Computed values

* ScCl3 (space group R-3), +4.5% biaxial strain in the (0001) plane: PET-OMat-S+D3(BJ) (machine-learned potential) volume 27.8 Å³ per atom [observed: unstrained ScCl3 (R-3): volume = 26.11 Å³/atom (293 K, diffraction)]
* Sr2HfSi2O8 (space group P4bm): SevenNet-l3i5 (machine-learned potential) volume 14.7 Å³ per atom